{"compound": "palladium monosilicide", "space_group": "I4/mcm, #140", "method": "DFT-PBE", "total density of states (TDOS) at EF [states/eV per atom]": 0.244}
{"compound": "zinc tin trioxide", "space_group": "C2/m, #12", "method": "revTPSS", "remark": "doubtful: it includes the strain energy of another functional's geometry", "E_f [eV atom⁻¹]": -1.50}
{"compound": "rock-salt CaS", "space_group": "Fm-3m", "method": "GLLB-SC", "electron effective mass m* [m₀]": 0.45}
{"compound": "ordered Cd0.5Hg0.5Se", "space_group": "P-4m2, #115", "system": "-4.5% biaxial strain in the (001) plane", "method": "DFT-PBE", "lattice parameter a [Å]": 4.216, "c-axis lattice parameter [Å]": 6.609, "volumetric mass density [g/cm^3]": 6.655, "mean nearest-neighbour distance [Å]": 2.672, "distance from selenium to the closest atom in its first coordination shell [Å]": 2.666, "maximum first-shell bond length around selenium [Å]": 2.691}
{"compound": "cadmium silicon diphosphide", "space_group": "R3m, #160", "method": "DFT-PBEsol", "volumetric mass density [g/cm^3]": 3.912, "mean nearest-neighbour distance [Å]": 2.294, "lattice parameter a [Å]": 3.905, "c-axis lattice parameter [Å]": 19.52, "average distance from the Si site to its 4 nearest neighbors [Å]": 2.349, "observed": "CdSiP2 (chalcopyrite, I-42d): density = 4 g/cm³"}
{"compound": "Al2LuLaO6", "space_group": "P-3m1, #164", "method": "DFT-PBE", "electron effective mass m* [m₀]": 0.39}
{"compound": "Sn5In", "space_group": "F222, #22", "method": "DFT (LDA)", "remark": "doubtful: it includes the strain energy of another functional's geometry", "E_f [eV atom⁻¹]": 0.01}
{"compound": "NaGeI3", "space_group": "R3m, #160", "method": "DFT (LDA)", "atomic volume [Å³ per atom]": 39.7}
{"compound": "ordered MnSe0.5Te0.5", "space_group": "P-4m2, #115", "method": "PET-OMat-S (machine-learned potential)", "remark": "not the ground state", "E_f [eV atom⁻¹]": -0.21}
{"compound": "Co", "space_group": "Fm-3m", "method": "SevenNet-l3i5 (machine-learned potential)", "arithmetic mean of the Voigt and Reuss shear moduli [GPa]": 63.02, "Hill Young's modulus EH [GPa]": 156.1, "C11 [GPa]": 131.9, "C12 [GPa]": 83.30, "C44 [GPa]": 116.8, "νH": 0.238, "observed": "Young's modulus = 199.7 GPa (β (fcc), 298 K), C11 = 225 GPa (298 K), C12 = 160 GPa (298 K), C44 = 92 GPa (298 K), Poisson's ratio = 0.337 (β (fcc), 298 K); Co (hcp, P63/mmc): shear modulus = 76.4 GPa"}
{"compound": "Co6Fe", "space_group": "R-3m, #166", "system": "+0.75% biaxial strain in the (0001) plane", "method": "PET-OMat-S (machine-learned potential)", "ΔE vs. the undeformed cell [meV per atom]": 1.483, "average in-plane normal stress (+ tensile, − compressive) [GPa]": 2.837}
{"compound": "ordered GaAs0.6Sb0.4", "space_group": "Cm, #8", "system": "-1.2% biaxial strain in the (001) plane", "method": "DFT-PBEsol", "atomic volume [Å³ per atom]": 24.5}